Simulation summary

CaSnSiO5 [C2/c]; r2SCANh; calculated minimum direct energy gap: 5.33 eV
CsSbS₂ [P2₁/c]; r2SCAN+rVV10; cohesive energy (Ec): 3.32 eV/atom
CaSi₂B₂O₈ [Pnma]; HSE; calculated bandgap: 7.7 eV
zircon-type lutetium vanadate; BLYP; unit-cell parameter a: 7.148 angstrom; cell length c: 6.323 angstrom [measured: a = 7.023, c = 6.231 Å (zircon, 298 K, powder XRD Rietveld)]
tetraboron carbide [Cm]; vdW-DF-cx; ΔHf: -0.1 eV/atom [measured: B4C (R-3m): formation enthalpy = -71 kJ/mol (298 K)]
EuCdGeSe4 [Ama2]; GGA-PBEsol; spin moment of europium: 6.75 μ_B
ZrW2O8 [P213]; PBE0; elastic modulus C33: 157 GPa; elastic modulus C44: 29.8 GPa; elastic modulus C66: 29.8 GPa [measured: C44 = 27.4 GPa (alpha, cubic, 300 K, resonant ultrasound)]
Yb2Ti2O7 [Fd-3m]; optB86b-vdW; spin moment of ytterbium: 0.77 μ_B [measured: ordered moment = 0.95 μB (for Yb, at 0.06 K, by neutron diffraction, on a powder)]